## ordered Sc0.5Ga0.5N (space group No. 123), [110] axis strained uniaxially by -0.8%
DFT-PBEsol results
computed bandgap energy: 0.00 eV

## Ga2PAs (space group P3m1)
DFT-PBE results
lowest ω_opt(Γ) (< 0 if imaginary): 65.53 1/cm

## CuHg3S4 (space group No. 25)
DFT-PBEsol results
computed bandgap energy: 0.00 eV

## ScBSF4 (space group No. 216)
DFT-PBEsol results
E_form: -2.30 eV/atom

## YGa2Al3N6 (space group No. 156)
DFT-PBEsol results
volume per atom: 11.9 Å³ per atom

## CdZn2Se3 (space group No. 156), P3m1-ordered, unlike-pair fraction 33%
Stillinger-Weber (force field) results
volume per atom: 24.3 Å³ per atom

## Ta2O5 (space group Cmmm), -1% uniaxial strain along [010]
DFT (LDA) results
remark: without LO-TO splitting
ω_max(Γ): 909 1/cm

## GeSi11 (space group No. 5)
DFT-PBE results
E_form: 0.01 eV/atom

## Ba2LaRu3O9 (space group No. 164)
SCAN results
remark: doubtful: the run may have ended in a false, metastable or unconverged electronic or spin state
net spin moment: 0.00 μB per atom

## Fe7Ni (space group No. 12), [100] axis strained uniaxially by -0.8%
DFT-PBE results
largest Ni–ligand distance in the first coordination shell: 2.483 Å
mean lateral strain ε_lat: 0.198 %

## PbSiP2 (space group R3m), at 4 GPa
PBE0 results
computed E_g^dir: 2.106 eV

## ordered Ga0.25Al0.75N (space group No. 215)
WC results
m_e*: 0.46 m0

## ordered AlP0.2As0.8 (space group No. 160)
vdW-DF-cx results
volume per atom: 22.9 Å³ per atom

## RhPt (space group No. 166)
DFT-PBE results
volume per atom: 14.8 Å³ per atom

## wurtzite MgTe, +1% (0001) biaxial strain, out-of-plane dimension fixed
PET-OMat-S (machine-learned potential) results
total energy per atom referenced to zero strain: 1.662 meV/atom
average in-plane stress (tensile positive): 0.758 GPa

## ScGaAl2Sb4 (space group No. 123)
SevenNet-0 (machine-learned potential) results
volume per atom: 24.6 Å³ per atom

## epsilon-GaSe, [11-20] axis strained uniaxially by -1.2%
PBE+D3(BJ) results
volume per atom: 24.3 Å³ per atom
lab value: unstrained GaSe (P-6m2): volume = 24.14 Å³/atom (diffraction)

## TaCr4CN4 (space group No. 156)
rSCAN results
computed bandgap energy: 0.00 eV

## ordered Mg0.375Zn0.625O (space group No. 6), [001] axis strained uniaxially by +1%
DFT (r2SCAN) results
largest O–ligand distance in the first coordination shell: 1.994 Å
mean lateral strain ε_lat: -0.364 %

## perovskite-type LaRh3B, uniaxial [001] strain of +2.25%, laterally clamped
DFT-PBEsol results
remark: without LO-TO splitting
ω_max(Γ): 485 1/cm

## ordered In0.5Al0.5Sb (space group No. 122)
PW91 results
computed E_g^dir: 0.554 eV

## ordered K0.5Li0.5HO (space group No. 5)
PBEsol+D3(BJ) results
remark: doubtful: it relaxed to a cell whose proportions differ from the given one's by over 8%
directionally averaged hole effective mass (harmonic mean): 2.485 m0

## ordered In0.5Ga0.5As0.5Sb0.5 (space group No. 156), +1.6% biaxial strain parallel to (10-10)
DFT (LDA) results
c-axis lattice parameter: 7.175 Å
density: 5.635 g/cc
mean nearest-neighbour (NN) spacing: 2.591 Å
shortest bond length from In to its first coordination sphere: 2.628 Å
largest In–ligand distance in the first coordination shell: 2.720 Å
out-of-plane strain ε_⊥ for the (10-10) orientation: -1.310 %

## Pb2SnO3 (space group P21/m)
GLLB-SC results
computed E_g^dir: 2.765 eV